Calculated properties

Task: estimate the r2SCAN+D4 result for BiTeF (space group R-3m).
Answer: magnetic moment per atom 0.00 μB per atom

Task: estimate the HSE06 hybrid DFT result for K2SiAs2 (space group Ibam).
Answer: calculated minimum direct band gap 2.08 eV

Task: estimate the r2SCAN+U+rVV10 result for Co2TeO6 (space group P42/mnm) (species: O2).
Answer: decomposition energy per O2 released 0.29 eV per molecule and relative mass loss Δm/m_0 for the first O2 release step 3.1 %

Task: estimate the DD-r2SCANH with spin-orbit coupling result for LiTlO2 (space group I4_1/amd).
Answer: energy by which the lowest direct gap exceeds the band gap with the DD-r2SCANH functional 1.29 eV

Q: What does HSE06 hybrid DFT give for TiGe2O6 (space group C2)?
A: The magnetic moment per atom is 0.00 μB per atom.

Task: estimate the the Bethe-Salpeter equation (on r2SCAN's bands) result for LiSiBO4 (space group P1).
Answer: S_1 exciton binding energy (BSE) 1.047 eV, E(first non-dark singlet) − E(S_1) 0.000 meV and singlet–triplet energy gap ΔE_ST 133.6 meV

Q: What does r2SCAN meta-GGA give for Tl3CuMn2S4 (space group Cm)?
A: The density is 6.07 g/cm3, the signed distance to the hull of all other phases (positive above) is 61 meV per atom and the atomisation energy per atom is 3.47 eV per atom.

Q: What does DFT (PBE) give for niningerite (magnesium sulfide)?
A: The calculated VBM–CBM gap is 2.76 eV.

Task: estimate the DFT (PBE) result for barium hexafluoroplatinate (space group R-3).
Answer: formation energy per atom -2.42 eV per atom

Task: estimate the r2SCAN meta-GGA result for Cu2MnGa (space group Fm-3m).
Answer: formation energy per atom -0.14 eV per atom

Task: estimate the r2SCAN+U result for FeSi2O5(OH) (space group P-1).
Answer: density 3.03 g/cm3 and signed distance to the hull of all other phases (positive above) 21 meV per atom
Experimentally, FeSi2O5(OH) (ferripyrophyllite, C2/m) has a density of 3.05 g/cm³ (X-ray density from cell).

Task: estimate the r2SCAN meta-GGA result for Mg(ClO4)(O2) (space group F222).
Answer: atomic volume 11.5 Å³/atom

Task: estimate the r2SCANh result for Na2MgPdH4 (space group P4/mmm).
Answer: formation energy per atom -0.30 eV per atom

Task: estimate the DFT (PBE) result for Na2(OH)I (space group P2_1/m).
Answer: bulk modulus B_0 11 GPa

Task: estimate the DFT (PBE) result for KCuHfSe3 (space group Cmcm).
Answer: calculated minimum direct band gap 0.38 eV
Experimentally, KCuHfSe3 (P21/m) has a band gap of 1.3 eV (powder, diffuse reflectance).

Q: What does HSEsol give for AgBeP (space group P4/nmm)?
A: The formation energy per atom is -0.12 eV per atom.

Task: estimate the r2SCAN+rVV10 result for hexagonal antiperovskite Ba3BiN.
Answer: bulk modulus B_0 29 GPa

Q: What does r2SCAN meta-GGA give for Ca2BN2(N3) (space group R-3m)?
A: The atomic volume is 15.4 Å³/atom.

Q: What does r2SCAN meta-GGA give for GdCuS2 (space group P21/c)?
A: The modulus of elasticity in shear is 45 GPa and the Young's modulus is 114 GPa.

Q: What does r2SCAN meta-GGA give for Ba2SiH (space group Pmn2_1)?
A: The formation energy per atom is -0.39 eV per atom.

Q: What does r2SCAN+rVV10 give for CsCl-type sodium fluoride?
A: The formation energy per atom is -2.85 eV per atom.
As measured, NaF (Fm-3m) has a formation enthalpy of -573.65 kJ/mol (298.15 K).

Task: estimate the r2SCANh result for FeOsO4 (space group I4_1md).
Answer: magnetic moment per atom 0.00 μB per atom

Task: estimate the r2SCAN+rVV10 result for MnNb2S4 (space group Pc).
Answer: formation energy per atom -1.31 eV per atom

Q: What does r2SCAN meta-GGA give for Nb5Al3B (space group P63/mcm)?
A: The formation energy per atom is -0.47 eV per atom.

Task: estimate the r2SCAN meta-GGA result for SrPd2GaGe (space group I4mm).
Answer: atomic volume 20.1 Å³/atom

Task: estimate the r2SCAN meta-GGA result for CsAgTe (space group Pnma).
Answer: signed distance to the hull of all other phases (positive above) 27 meV per atom

Q: What does r2SCAN meta-GGA give for Li4SrN2 (space group R-3m)?
A: The density is 3.10 g/cm3, the signed distance to the hull of all other phases (positive above) is 46 meV per atom and the atomisation energy per atom is 3.01 eV per atom.

Task: estimate the r2SCAN meta-GGA result for Th2IrN2 (space group I4/mmm).
Answer: magnetic moment per atom 0.20 μB per atom

Task: estimate the r2SCAN meta-GGA result for cubic perovskite SrPdH3 (element: H).
Answer: energy above hull (E_hull) of the H-free host framework 73 meV per atom

Task: estimate the DD-RSH-CAM with spin-orbit coupling result for RbBiSe2 (space group R-3m).
Answer: calculated VBM–CBM gap 1.38 eV

Q: What does DFT (PBE) give for tin diselenide (space group Fd-3m)?
A: The density is 5.43 g/cm3, the signed distance to the hull of all other phases (positive above) is 10 meV per atom and the atomisation energy per atom is 3.14 eV per atom.
Experimentally, SnSe2 (P-3m1) has a cohesive energy of 3.03 eV per atom (heats of formation). Experimentally, SnSe2 (trigonal, P-3m1) has a density of 6.01 g/cm³.

Task: estimate the r2SCAN meta-GGA result for GdRh4B4 (space group P4_2/nmc).
Answer: density 9.66 g/cm3, signed distance to the hull of all other phases (positive above) 26 meV per atom, atomisation energy per atom 6.23 eV per atom and DOS at the Fermi level 0.47 per eV per atom